| Compound | Space group | System | measured | Functional | Remark | Result |
|---|---|---|---|---|---|---|
| orthorhombic Zr-Sc-Pt-Zn compound Zr2ScPt3Zn3 | Amm2, orthorhombic | - | - | r2SCAN | - | bulk elastic modulus 148 GPa |
| Ag2PdF4 | P21/c | (010) surface, 13.1 Å film | - | PBEsol | - | average nearest-neighbor distance 2.072 Å; film thickness measured between the outermost atomic centers 12.41 Å; minimum nearest-neighbour distance 1.959 Å |
| rhombohedral platinum palladium telluride (PtPd2Te6) | R-3, rhombohedral | (10-11)-oriented surface, film 11.3 angstroms in thickness | - | PBEsol | - | E_surf 0.68 J/m² |
| hexagonal Sc-Zn-Al compound Sc2ZnAl3(10-10) surface | P63/mmc, hexagonal | film 9.2 angstroms in thickness | - | PBEsol | - | work function 3.71 eV |
| orthorhombic Fe3Ga2SiGe3 | Cmcm, orthorhombic | - | - | HSE06 | doubtful: it includes the strain energy of another functional's geometry | formation energy referenced to the Cmcm phases of Fe3Ga2Si4 and Fe3Ga2Ge4 157.3 meV per atom |
| orthorhombic La-Au-Ga-Al compound La2Au4Ga3Al | C222, orthorhombic | Au-site Zn (site 2 of 3), substituted fraction x = 1/12 | - | HSE06 | - | density of states N(E) averaged over approximately E_F ± 0.4 eV 0.394 states/eV per atom |
| wolframite-type GaTaO4 | P2/c | Ag substituting for Ga, 1 in 4 | undoped GaTaO4 (P2/c): band gap = 4.61 eV (powder, diffuse reflectance) | LDA | doubtful: the moment doesn't fit the electron count, so bands are partly filled on this k-mesh | calculated largest energy gap near the Fermi level 2.288 eV; calculated ε(lowest unoccupied) − ε(highest occupied) 0.000 eV |
| titanium molybdenum germanide (TiMoGe4) | - | (110) film, ~8 Å thick, indexed on the ordered crystal's axes | - | PBEsol | - | density of states N(E) averaged over approximately E_F ± 0.2 eV 0.583 states/eV per atom |
| rhombohedral lithium magnesium cobalt fluoride (Li2MgCoF6) | R3, rhombohedral | - | - | LDA+U | - | maximum spin magnetic moment on a single atom 2.760 μ_B |
| monoclinic Nb-W-Mo compound Nb4W3Mo4(110) surface | C2/m, monoclinic | film 8.9 angstroms in thickness | - | HSE06 | - | calculated energy gap 0.00 eV |
| Fe2Ga3 | P-3m1 | (0001) surface, 14.6 Å film | - | HSE06 | - | magnetic moment per atom 1.08 μB/atom |
| beta-MoGe2 | I4/mmm | Pb substituting for Ge, 1 in 18 | - | HSE06 | doubtful: it includes the strain energy of another functional's geometry | substitutional energy 2.21 eV |
| orthorhombic Sr-Pt-Zn compound Sr2PtZn7 | C222, orthorhombic | - | - | PBEsol | doubtful | density of states N(E) averaged over approximately E_F ± 0.4 eV 0.443 states/eV per atom |
| CuFeBr3I | P1 | S substituting for Br (site 2 of 3), 1 in 12 | - | r2SCAN | - | substitutional energy 1.42 eV |
| monoclinic Sn3Ge7Si6 | Cm, monoclinic | Ge-site Ga (site 2 of 7), substituted fraction x = 1/14 | - | HSE06 | - | density of states N(E) averaged over approximately E_F ± 0.4 eV 0.082 states/eV per atom |
| tetragonal titanium tantalum silicide (Ti2TaSi2) | P4/mbm, tetragonal | - | - | PET-MAD-S 1.6 (machine-learned potential) | - | mean atomic volume 15.2 Å3/atom |
| Ag3AsSe4 | Pmn21 | Bi substituting for As, 1 in 4 | - | r2SCAN | - | unit-cell edge length a 8.238 Å; length of lattice vector b 7.315 Å; lattice parameter c 6.916 Å; average bond length at the dopant site (4 nearest neighbors) 2.662 Å; per-atom volume change ΔV/V_0 2.898 % |
| RuIr | Pmma | (001) surface, 14.1 Å film | - | HISS | doubtful: it includes the strain energy of another functional's geometry | E_surf 3.19 J/m² |
| trigonal Pb3Sn3S2Se4 | P-3m1, trigonal | - | - | PET-OMAD-S (machine-learned potential) | - | mean atomic volume 26.4 Å3/atom |
| monoclinic Y4CNSe2 | P2/m, monoclinic | neutral interstitial Y, 32-site supercell, all Δμ = 0 relative to the elemental phases | - | PBEsol | - | E_f 5.75 eV |
| filled skutterudite YFe4P12 | - | - | bulk modulus = 144 GPa (synchrotron powder XRD in diamond anvil cell to 10 GPa) | HSE06 | - | bulk elastic modulus 171 GPa |
| orthorhombic NiSO4 | Cmcm, orthorhombic | neutral interstitial Ni, supercell of 36 atoms | - | r2SCAN | not the ground state | largest displacement magnitude among host-lattice atoms 0.078 Å |
| LaYRuCu | F-43m | (110) surface, 7.3 Å film | - | HSEsol+SOC | - | density of states N(E) averaged over approximately E_F ± 0.2 eV 0.647 states/eV per atom |
| BaCa2Ag3O6 | C2/m | - | - | PBEsol | - | ΔE_f -1.51 eV per atom |
| BaSrPt | F-43m | (110) surface, 5.3 Å film | - | sX-LDA | doubtful: it includes the strain energy of another functional's geometry | E_surf 0.48 J/m² |
| orthorhombic YCrFeCoC | Pmmm, orthorhombic | - | - | PBEsol | - | crystal density 7.394 g cm⁻³; average nearest-neighbor distance 2.115 Å; mean separation ⟨d⟩ between iron and its 2 closest neighbors 1.947 Å; mean separation ⟨d⟩ between chromium and its 2 closest neighbors 1.983 Å |
| rhombohedral SnGe9Si6 | R3m, rhombohedral | neutral Sn on the Si site (site 5 of 6), 48-site supercell, all Δμ = 0 relative to the elemental phases | - | optPBE-vdW | doubtful: it includes the strain energy of another functional's geometry | E_f 0.41 eV |
| ZrMoTe4 | Cm | sheet, 1 layer | - | rev-vdW-DF2 | - | calculated energy gap 0.00 eV |
| Sr2H3NO6 | P-62m | Si substituting for N, 25% Si | - | r2SCAN+D3(BJ) | - | M_tot per cell 1 μ_B; maximum spin magnetic moment on a single atom 0.084 μ_B |
| Ca-Pt-Al compound CaPtAl | - | (100) film, approximately 7 Å thick, with Si on the outermost Al sites | - | SOGGA | - | density of states N(E) averaged over approximately E_F ± 0.2 eV 0.387 states/eV per atom |
| Sb12P2Se14Te7 | P1 | close pair | - | HSE06+D3(BJ) | doubtful: it includes the strain energy of another functional's geometry | E(pair) − E(isolated defects) 0.022 eV |
| Sb3Se4 | C2/m | sheet, 2 layers | - | BEEF-vdW | - | density of states N(E) averaged over approximately E_F ± 0.2 eV 0.234 states/eV per atom |